Computed values

Q: What does DFT-r2SCAN give for orthorhombic MgPtSi (Pnma, orthorhombic)?
A: The formation energy is -0.8 eV/atom.

Task: estimate the HSE06, as a correction to r2SCAN+rVV10 result for the (10-11) face of trigonal GaAlAs2O8 (P-31m, trigonal).
Answer: ionisation energy by HSE06 9.56 eV

Task: estimate the DFT-HSE06 result for Sr2BN2Cl (Pnma).
Answer: calculated least direct gap 4.05 eV

Q: What does DFT-r2SCAN give for the (0001) face of trigonal TaPt2 (P-3m1, trigonal)?
A: The work function is 4.4 eV.

Task: estimate the DD-r2SCANH result for LiCaAlN2 (P21/c).
Answer: excess of the least direct gap over the band gap by DD-r2SCANH 0.02 eV

Task: estimate the r2SCAN+rVV10 result for Sn2P2Se6 (R-3).
Answer: magnetic moment 0.0 μB/atom

In the lab, ZnGeN2 (Pna21) shows a volume of 11.40 Å³/atom (diffraction).
Q: What does DFT-HSE06 give for tetragonal zinc germanium nitride (ZnGeN2) (P-4m2, tetragonal)?
A: The volume is 11 Å³/atom.

Q: What does DFT-PBEsol give for the (210) face of cubic RaPdSi (P213, cubic)?
A: The work function is 3.0 eV.